Computed values

Calculations on CdNiSeTe [R3m] with PET-OMat-S (machine-learned potential) yield a lowest Γ-point phonon frequency excluding acoustic modes (imaginary reported as negative) of 35.85 1/cm.
Calculations on Mg2NiO8V2 [Cmce] with PBE+U yield a largest single-site spin moment (m_max) of 1.780 Bohr magnetons.
With DFT-PBE, we obtain for Li2ZnAl [Fm-3m] a Poisson's ratio from the Hill-averaged bulk and shear moduli of 0.268.
With MACE-MPA-0 (machine-learned potential), we obtain for Mg3O4Zn [R-3m] (-0.5% axial strain in the [11-20] direction) an E_strain of 0.191 meV per atom and a σ (uniaxial, tension positive) of -1.267 GPa.
Calculations on Cl2Se3 [P21/c] with PBE+D3(BJ) yield a calculated energy gap of 1.56 eV.
Calculations on HgZnS2 [R3m] with DFT-PBE yield an incompressibility of 58 GPa.
Calculations on GaB7N4As4 [Pmm2] with DFT (LDA) yield a density of electronic states g(E) within roughly 0.4 eV on either side of the Fermi level of 0.054 states/eV per atom.
Calculations on h-MgO [P63/mmc] with DFT-PBE yield a cell length a of 3.517 Å, a cell length c of 4.230 Å, a volumetric mass density of 2.954 g/cc, a mean nearest-neighbour distance of 2.031 Å, a d_min(Mg–first shell) of 2.031 Å and a first-shell Mg bond distance (max.) of 2.115 Å. In experiments on MgO (Fm-3m), the density is 3.58 g/cm³ (Irtran 5).
Calculations on Sc2InN3 [P-3m1] with DFT-HSE06 yield a calculated minimum direct band gap of 3.349 eV.
Calculations on a sheet of Bi2InSb3S9 with DFT-PBEsol (remark: doubtful) yield a conduction band minimum below the vacuum level of 4.95 eV.
Calculations on tetragonal WSi2 [I4/mmm] (-3% uniaxial strain along [100]) with WC yield a density of electronic states g(E) within roughly 0.2 eV on either side of the Fermi level of 0.113 states/eV per atom.
Calculations on SrH4O3 [Pmc21] (+0.8% biaxial strain in the (100) plane) with optB88-vdW yield an E_strain of 0.320 meV per atom and a mean in-plane stress σ∥ (positive = tensile) of 0.683 GPa.
With DFT-r2SCAN, we obtain for a sheet of GeSe (-0.5% biaxial strain in its plane) an E_strain of 0.662 meV per atom and a mean in-plane 2D stress (positive = tensile) of -0.251 N/m.
Calculations on S4SnZr [C2/m] with PBE+D3(BJ) yield a density of electronic states g(E) within roughly 0.4 eV on either side of the Fermi level of 0.113 states/eV per atom.
With DFT-r2SCAN, we obtain for CdHgSe2 [P-4m2] (ε_biax = +0.5% in the (001) plane) a V/N of 29.4 Å³/atom.
Calculations on Cs2TeI6 [Fm-3m] (-1% uniaxial strain along [111]) with DFT-PBEsol yield a mean electronic dielectric constant ε∞ of 6.002 and a polarization-averaged long-wavelength refractive index of 2.450.
With rigid-ion Morse (force field), we obtain for O5Sr3Ti [I4/mcm] a V/N of 15.7 Å³/atom.
With DFT (LDA), we obtain for CrSi2 [P6422] (-2.25% biaxial strain in the (0001) plane) (remark: without LO-TO splitting) a highest phonon wavenumber at q = 0 (without LO–TO splitting) of 508 1/cm. When CrSi2 (P6222) is measured, the highest zone-centre phonon is 456 cm⁻¹ (the highest Raman-active mode, at 295 K, by Raman spectroscopy, on a single crystal).
Calculations on MgSSeSn [R3m] with DFT-PBE (remark: doubtful: it includes the strain energy of another functional's geometry) yield a ΔHf of -0.81 eV/atom.
Calculations on Bi2Sb2Se3Te3 [R3m] with PBE+D3(BJ) (remark: doubtful: the gap is so narrow that the bands may be inverted) yield an average electron effective mass of 0.12 m₀.
Calculations on AgGa2Zr6 [P-62m] with revPBE yield a density of electronic states g(E) within roughly 0.2 eV on either side of the Fermi level of 1.048 states/eV per atom.
Calculations on Ag5InSbSn [Pmm2] with DFT-PBEsol (remark: doubtful) yield a length of lattice vector b of 6.175 Å and a first-shell Sn bond distance (max.) of 3.152 Å.
With DFT-r2SCAN, we obtain for InScO3 [P3m1] a V/N of 11.8 Å³/atom.
With PET-OMAD-S (machine-learned potential), we obtain for HgPbSSe [R3m] a V/N of 31.0 Å³/atom.